Computed values

Lu₂VAsO₈ (I-4m2) was studied in LDA, where its cell volume per atom equals 12.2 Å^3/atom.
Ti₂AlN MAX phase was studied in MACE-MPA-0 (machine-learned potential), where its cell volume per atom equals 13.2 Å^3/atom.
TaTiCo₆ (P-6m2) was studied in EAM (force field), where its cell volume per atom equals 12.4 Å^3/atom.
fluorite CdF₂ (+1.6% biaxial strain in the (001) plane) was studied in LDA, where its cell volume per atom equals 12.8 Å^3/atom. Experimentally, unstrained CdF2 (Fm-3m) has a volume of 13.03 Å³/atom (diffraction).
3C-SiC (F-43m) (+1% biaxial strain in the (001) plane) was studied in PBE+D3(BJ), where its cell volume per atom equals 10.4 Å^3/atom. In the lab, unstrained SiC (F-43m) shows a volume of 10.35 Å³/atom (diffraction).
CsCl-type TiRu (at 3 GPa) was studied in PBE, where its cell volume per atom equals 14.4 Å^3/atom. Experiment gives TiRu (Pm-3m) at ambient pressure a volume of 14.42 Å³/atom (diffraction).
Within WC, NaNCO (R3m) (at 4 GPa) is found to have a cell volume per atom of 12.8 Å^3/atom. Experimentally, NaNCO (R3m) at ambient pressure has a volume of 13.93 Å³/atom (diffraction).
BaMg₂P₂ (P-3m1) was studied in PET-OMAD-S (machine-learned potential), where its cell volume per atom equals 24.6 Å^3/atom.